DFT results

| Crystal | Symmetry | System | Theory | Remark | Theoretical band gap [eV] | lab value |
|---|---|---|---|---|---|---|
| rhombohedral RbFeF$_6$ | R$\bar{3}$m | spins parallel | DFT-r2SCAN | - | 2.23 | - |
| tetragonal Zr$_3$In$_2$Ga | P4/mmm | -1.5% uniaxial strain along [100] | DFT-HSE06 | - | 0.00 | - |
| monoclinic scandium oxide bromide (ScOBr) | C2/m | - | revTPSS | - | 3.47 | - |
| tetragonal cesium tribromocuprate(II) (CsCuBr$_3$) | I4/mmm | +0.8% uniaxial strain along [001] | DFT-HSE06 | - | 0.73 | unstrained CsCuBr3 (orthorhombic, face-sharing octahedral dimers, C2221): band gap = 1.8 eV (powder, 300 K, diffuse reflectance UV-Vis) |
| Cu3P2O8 | P-1 | - | DFT-PBEsol | not the ground state | 0.00 | - |
| ScSH | P-6m2 | - | QSGW | - | 2.19 | - |
| tetragonal Pd$_5$GaP | P4/mmm | - | HSEsol | - | 0.00 | - |
| monoclinic C$_6$H$_4$Br$_2$O$_2$S | Pc | +2% biaxial strain in the (001) plane, other dimensions held | r2SCAN+D3(BJ) | - | 3.22 | - |
| tetragonal Ba$_5$Hf$_4$O$_{13}$ | I4/mmm | - | DFT-r2SCAN | - | 4.18 | - |
| monoclinic CuBSSe | Cc | at 4 GPa | DFT-r2SCAN | - | 1.58 | - |
| trigonal BeZn$_2$Se$_2$Te | P3m1 | - | SCAN0 | - | 3.34 | - |
| BaGe4O9 | P321 | +1.6% biaxial strain in the (11-20) plane | HSE03 | - | 4.83 | - |
| rhombohedral Sc$_4$CdCu$_2$Zn | R$\bar{3}$m | +1.5% biaxial strain in the (0001) plane | r2SCAN+D3(BJ)-ATM | - | 0.00 | - |
| B2 TaRu | Pm-3m | at 3 GPa | DFT-r2SCAN | - | 0.00 | - |
| orthorhombic tetraindium triselenide (In$_4$Se$_3$) | Pnnm | +1.8% shear strain between [010] and [001] | DFT-HSE06 | - | 0.74 | unstrained In4Se3 (Pnnm): band gap = 0.62 eV (optical measurement) |
| cubic Rb$_3$TaTe$_4$ | I$\bar{4}$3m | +3.6% biaxial strain in the (001) plane | DD-PBE0 | - | 2.62 | - |
| hexagonal Sc$_2$Hf$_3$Fe | P6$_3$/mmc | - | DFT-HSE06 | - | 0.00 | - |
| triclinic Cd$_2$SnGeP$_4$ | P1 | - | DFT-PBEsol | - | 0.00 | - |
| orthorhombic Nb$_3$B$_4$ | Immm | +2.4% biaxial strain in the (010) plane, other dimensions held | DFT-r2SCAN | - | 0.00 | unstrained Nb3B4 (Immm): band gap = 0 eV (metallic, no gap) |
| Bi2S2ICl | P3m1 | - | HSE06+D3 | - | 1.55 | - |
| monoclinic KSb | P2$_1$/c | - | HSE06@PBE | - | 1.12 | band gap = 0.9 eV |
| cubic ScWF$_6$ | Fm$\bar{3}$m | - | DFT-r2SCAN | - | 0.00 | - |
| orthorhombic TaPtSi | Pnma | +1.5% biaxial strain in the (001) plane | DFT-HSE06 | - | 0.00 | - |
| La2Ir4GaGe3 | P-4m2 | on the lattice of La2Ir4GaSi3 | DFT-r2SCAN | - | 0.00 | - |
| SrPtCu4 | P-6m2 | - | DFT-HSE06 | - | 0.00 | - |
| monoclinic C$_7$H$_7$NO$_2$Se$_4$ | P2$_1$/c | on the lattice of C7H7NO2S4 | HSE06+D3 | - | 2.06 | - |
| W5SiN6 | P3m1 | - | rev-vdW-DF2 | - | 0.00 | - |
| triclinic ZnCdAs$_8$ | P$\bar{1}$ | - | DFT-HSE06 | - | 0.00 | - |
| TiSn$_3$Se$_8$ | - | atomically thin sheet, -0.75% uniaxial strain in its plane, at right angles to a shortest lattice vector | DFT-r2SCAN | - | 0.20 | - |
| rhombohedral BaAl$_2$ZrO$_6$ | R32 | - | SCAN | - | 3.60 | - |
| monoclinic C$_{10}$H$_4$Br$_4$N$_2$ | Cc | at 2 GPa | rVV10 | - | 2.87 | - |
| tetragonal In$_5$NAs$_4$ | I4/mmm | - | LAK | - | 0.00 | - |